Computed values

Calculations on Eu2P3Pd6 in #189 with r2SCAN+rVV10 (remark: the magnetic order is undecided) yield a net spin moment of 1.2 μB/atom. With r2SCAN, we obtain for S3Zr in #11 (gap: own, wavelength: 589, thickness: 500) a theoretical absorption onset relative to the band gap of 0.43 eV, a theoretical Kane parameter Ep for the transition across the lowest direct bandgap of 0.00 eV, a n at 589 nm of 3.28 and a birefringence (λ = 589 nm) of 0.870. With r2SCAN+rVV10, we obtain for C4Na3Pt2Rb in #5 a bulk elastic modulus of 46 GPa. Measurements on Ba3MnNb2O9 (P-3m1) find a volume of 13.93 Å³/atom (diffraction). With r2SCAN+U, we obtain for Ba3MnNb2O9 in #164 a cell volume per atom of 14 Å³/atom. With PBEsol, we obtain for As4CsRu4Sr in #123 a density of 7.19 g/cc and an electronic density of states at the Fermi level N(EF) of 0.40 per eV per atom. With r2SCAN, we obtain for MnCoGe in F-43m a density of 7.28 g/cc, an energy relative to the most stable decomposition products of 178 meV atom⁻¹, a cohesion energy of 4.01 eV atom⁻¹ and an electronic density of states at the Fermi level N(EF) of 0.49 per eV per atom. With r2SCAN, we obtain for K2MgS2 in #72 a net spin moment of 0.0 μB/atom. Measurements on Mn2O3 (Pbca) find an ordered moment of 3.3 μB (for Mn, 2 K, neutron powder diffraction). With r2SCAN, we obtain for Mn2O3 in #14 a max. atomic moment of 3.20 Bohr magnetons, a μ_0M_s of 0.00 T and an energy of the lowest non-ferromagnetic order relative to the ferromagnetic state of -28 meV per magnetic atom. Calculations on AlFO in #14 (spin polarization neglected) with HSE06+D3 yield a theoretical min. direct gap of 7.66 eV and a density of 3.66 g/cc. With r2SCAN, we obtain for YNi3B in Pm-3m a density of 7.20 g/cc, an energy relative to the most stable decomposition products of 129 meV atom⁻¹, a cohesion energy of 5.21 eV atom⁻¹ and an electronic density of states at the Fermi level N(EF) of 0.77 per eV per atom. With r2SCAN+U, we obtain for BaFe2O5Sm in #123 (remark: 4f moments left out) a net spin moment of 0.0 μB/atom. Calculations on KCdSb in P63/mmc with r2SCAN+rVV10 yield a theoretical bandgap of 0.6 eV.